[derived from G0W0 from HSE06] LiCaN in Pnma, start: HSE06: one-shot GW bandgap correction ΔEg on top of HSE06 = 0.51 eV
[r2SCAN meta-GGA] Gd2B3 in Cmcm: formation energy per atom = -0.43 eV/atom
[r2SCAN meta-GGA] KNb2(CN)6 in Amm2: formation energy per atom = 0.13 eV/atom
[r2SCAN meta-GGA] CuAgZn2 in Fm-3m: compression modulus = 120 GPa
[r2SCAN meta-GGA] Ca3Mn2FeGe3 in Cmme: cell volume per atom = 21.0 Å³/atom
[r²SCAN+D3] C5H8O4Se3 in P1: magnetic moment = 0.00 μ_B/atom
[r2SCAN meta-GGA] LaB2C2 in P4/mbm: theoretical density = 5.27 g/cm^3, cohesive energy Ec = 6.83 eV/atom, DOS(EF) = 0.178 per eV per atom
[PET-MAD corrected by r²SCAN] Ca5Cu2Cd in I4/mcm: volumetric latent heat ρL_f (with ρ of the cold crystal) = 0.54 kJ/cm³
[r2SCAN meta-GGA] ThCr2Si2-type LaCo2Si2: shear modulus of elasticity = 82.2 GPa, Young's modulus (Y) = 201 GPa
[r²SCAN+D4] (Se4S4)(Cl2)4 in I4: magnetic moment = 0.00 μ_B/atom
[DFT (PBE)] Co2ZrAl in Fm-3m: largest site-resolved magnetic moment = 0.63 μ_B, magnetization = 0.21 T, magnitude of the spin polarisation P at the Fermi energy = 99 %, lowest energy among non-FM spin configurations, referenced to FM = 13 meV per magnetic atom [expt.: saturation moment per atom = 0.1975 μB]
[r2SCAN meta-GGA] RbCuFeF7 in P4mm: cell volume per atom = 14.7 Å³/atom